Calculated properties

[LDA] Ca2MgNAs (space group P4/mmm), at the lattice parameters of Ca2MgNSb (remark: without LO-TO splitting): highest optical phonon frequency at Γ = 471 cm⁻¹
[r2SCAN] Cu5Ge (space group R32), +0.8% biaxial strain in the (0001) plane (remark: without LO-TO splitting): highest optical phonon frequency at Γ = 245 cm⁻¹
[MACE-MPA-0 (machine-learned potential)] TaPd2 (space group Cmcm), (001) in-plane biaxial strain of -0.8% (remark: without LO-TO splitting): highest optical phonon frequency at Γ = 216 cm⁻¹
[MACE-MPA-0 (machine-learned potential)] SiGe3O8 (space group P-4) (remark: without LO-TO splitting): highest optical phonon frequency at Γ = 987 cm⁻¹
[r2SCAN] SnHg2ZnS4 (space group I-42m) (remark: without LO-TO splitting): highest optical phonon frequency at Γ = 295 cm⁻¹
[PET-OMat-S (machine-learned potential)] Sn2GeSi (space group P3m1) (remark: without LO-TO splitting): highest optical phonon frequency at Γ = 414 cm⁻¹
[PET-OMat-S (machine-learned potential)] RbIrSe2 (space group R3m) (remark: without LO-TO splitting): highest optical phonon frequency at Γ = 208 cm⁻¹
[GAM] CaZn2In (space group P4/mmm) (remark: without LO-TO splitting): highest optical phonon frequency at Γ = 223 cm⁻¹
[r2SCAN] bixbyite In2O3 (space group Ia-3) (remark: without LO-TO splitting): highest optical phonon frequency at Γ = 620 cm⁻¹; vs experimental value: highest zone-centre phonon 628 cm⁻¹ (cubic bixbyite, powder, 300 K, Raman scattering)
[PBEsol] TaMoAuPt (space group Pmmm) (remark: without LO-TO splitting): highest optical phonon frequency at Γ = 201 cm⁻¹
[PET-MAD-S 1.6 (machine-learned potential)] Ti3Ru4Cu (space group R-3m) (remark: without LO-TO splitting): highest optical phonon frequency at Γ = 279 cm⁻¹
[LDA] open-framework Si (Si24), +1.6% axial strain along [010] at fixed cross-section (remark: without LO-TO splitting): highest optical phonon frequency at Γ = 517 cm⁻¹; vs experimental value: unstrained Si (diamond, Fd-3m): highest zone-centre phonon 520.2 cm⁻¹ (single crystal, 298 K, Raman scattering)
[PET-MAD-S 1.6 (machine-learned potential)] Rh2Sn3Pb (space group Fmm2), at 6 GPa (remark: without LO-TO splitting): highest optical phonon frequency at Γ = 220 cm⁻¹
[HSE06+D3] montroydite (HgO), (001) in-plane biaxial strain of -1% (remark: without LO-TO splitting): highest optical phonon frequency at Γ = 616 cm⁻¹
[PET-OMat-S (machine-learned potential)] Cs2SnH6 (space group Fm-3m) (remark: without LO-TO splitting): highest optical phonon frequency at Γ = 1504 cm⁻¹
[PET-MAD-S 1.6 (machine-learned potential)] Ir3Zn (space group Cmmm) (remark: without LO-TO splitting): highest optical phonon frequency at Γ = 212 cm⁻¹